First-principles data

r2SCAN predicts that a neutral Ga vacancy (5-fold site) in La2Pd4Ga3Si [C222] (30-atom cell) has a density of states within about 0.4 eV of the Fermi level of 0.513 states/eV per atom.

N12 gives Hf$_3$Zr$_9$O$_4$ [R32, #155] a density of states within about 0.4 eV of the Fermi level of 0.633 states/eV per atom.

optB88-vdW gives a substitutional Ir impurity at the Co site (Ir$_{Co}$) (6-fold site) in Hf$_4$Co$_7$Ge$_6$ [Im$\bar{3}$m, #229] (1 in 14) a density of states within about 0.4 eV of the Fermi level of 0.510 states/eV per atom.

LDA gives a neutral missing Ge atom (v$_{Ge}$) (site 2 of 2) in Si$_2$CGe [Pmc2$_1$, #26] (32-atom cell) a density of states within about 0.4 eV of the Fermi level of 0.127 states/eV per atom.

BEEF-vdW predicts that a substitutional Pb impurity at the Bi site (Pb$_{Bi}$) in Au$_2$SnBi [P$\bar{6}$m2, #187] (1 in 8) has a density of states within about 0.4 eV of the Fermi level of 0.404 states/eV per atom.

r2SCAN predicts that SrPtIn4 [P21/m] has a density of states within about 0.4 eV of the Fermi level of 0.342 states/eV per atom.

r2SCAN+D3(BJ)-ATM gives CaCu$_2$O$_3$ [Pmmn, #59] a density of states within about 0.4 eV of the Fermi level of 0.272 states/eV per atom.

TM predicts that a substitutional Hg impurity at the Al site (Hg$_{Al}$) (13-fold site) in Ti$_6$Ir$_7$Al$_{16}$ [Fm$\bar{3}$m, #225] (1 in 16) has a density of states within about 0.4 eV of the Fermi level of 0.580 states/eV per atom.

r2SCAN+rVV10 gives a substitutional Ni impurity at the Ru site (Ni$_{Ru}$) in YRu$_2$GeP [I4mm, #107] (1 in 10) a density of states within about 0.4 eV of the Fermi level of 0.381 states/eV per atom.

LDA predicts that a substitutional N impurity at the C site (N$_{C}$) (site 2 of 7) in TiHf$_5$NbC$_7$ [Cm, #8] (1 in 21) has a density of states within about 0.4 eV of the Fermi level of 0.210 states/eV per atom.

HSE06 predicts that a substitutional Se impurity at the Te site (Se$_{Te}$) (site 4 of 6) in Ge$_3$Bi$_2$Te$_6$ [Cm, #8] (1 in 18) has a density of states within about 0.4 eV of the Fermi level of 0.147 states/eV per atom.

optB88-vdW predicts that a substitutional Pd impurity at the Rh site (Pd$_{Rh}$) (site 1 of 2) in RuRh$_4$Pt$_7$ [P$\bar{3}$m1, #164] (25% Pd) has a density of states within about 0.4 eV of the Fermi level of 1.512 states/eV per atom.

HSE06 gives manganese aluminium boride MAB phase a density of states within about 0.4 eV of the Fermi level of 0.124 states/eV per atom, a spin polarisation near the Fermi level of 68.58 % and a largest spin moment on one atom of 0.621 μB. As measured, it has an ordered moment of 0.71 μB (for Mn, 1.6 K, neutron powder diffraction).

HSE06 predicts that a neutral missing Hf atom (v$_{Hf}$) in HfZrAs$_2$S$_2$ [C2, #5] (30-atom cell) has a density of states within about 0.4 eV of the Fermi level of 0.187 states/eV per atom.

r2SCAN+D3(BJ) gives a neutral Mo-on-Pd antisite (Mo$_{Pd}$) in MoPd$_4$ [I4/m, #87] (30-atom cell) a density of states within about 0.4 eV of the Fermi level of 0.757 states/eV per atom.

HSE06 gives a substitutional Y impurity at the La site (Y$_{La}$) (13-fold site) in La$_3$Zn$_2$ [I4/mmm, #139] (1 in 15) a density of states within about 0.4 eV of the Fermi level of 0.761 states/eV per atom.

PBEsol predicts that a neutral missing Nb atom (v$_{Nb}$) (site 2 of 3) in Nb$_{10}$Si$_6$C [P$\bar{3}$1m, #162] (34-atom cell) has a density of states within about 0.4 eV of the Fermi level of 0.461 states/eV per atom.

PBEsol gives HfZrIr2Sb2 [P-42m] a density of states within about 0.4 eV of the Fermi level of 0.309 states/eV per atom, a shear modulus (Hill average) of 65.12 GPa, a Young's modulus (Hill average) of 171.1 GPa, an elastic constant C11 of 251.6 GPa, an elastic constant C12 of 107.0 GPa and an elastic constant C13 of 105.9 GPa.

GAM predicts that a neutral missing Co atom (v$_{Co}$) (next to 1 Al and 7 Ga) in Co$_6$Ga$_5$Al [Cmmm, #65] (36-atom cell) has a density of states within about 0.4 eV of the Fermi level of 0.553 states/eV per atom.

r2SCAN-L predicts that a neutral Ga interstitial (Ga$_{i}$) in Hf$_2$GaN [P6$_3$/mmc, #194] (32-atom cell) has a density of states within about 0.4 eV of the Fermi level of 0.325 states/eV per atom.

PBEsol predicts that a substitutional Zn impurity at the Fe site (Zn$_{Fe}$) (next to 4 Fe and 4 Sn) in Fe$_3$Sn [Fm$\bar{3}$m, #225] (4.17% Zn) has a density of states within about 0.4 eV of the Fermi level of 0.852 states/eV per atom, a spin polarisation near the Fermi level of -37.10 %, a net spin moment of the cell of 48.77 μB and a largest spin moment on one atom of 2.571 μB.

PBEsol predicts that neutral interstitial H (H$_{i}$) in edgarite (Nb$_3$FeS$_6$) (40-atom cell) has a density of states within about 0.4 eV of the Fermi level of 0.389 states/eV per atom, a spin polarisation near the Fermi level of 2.00 %, a net spin moment of the cell of 2.162 μB and a largest spin moment on one atom of 0.508 μB.

r2SCAN gives a neutral missing Ba atom (v$_{Ba}$) (12-fold site) in Ba$_2$Sr$_2$Cu [P4/mmm, #123] (30-atom cell) a density of states within about 0.4 eV of the Fermi level of 1.054 states/eV per atom.

r2SCAN predicts that a substitutional W impurity at the Sn site (W$_{Sn}$) in Cu3Au-type Ni$_3$Sn (1 in 8) has a density of states within about 0.4 eV of the Fermi level of 0.562 states/eV per atom.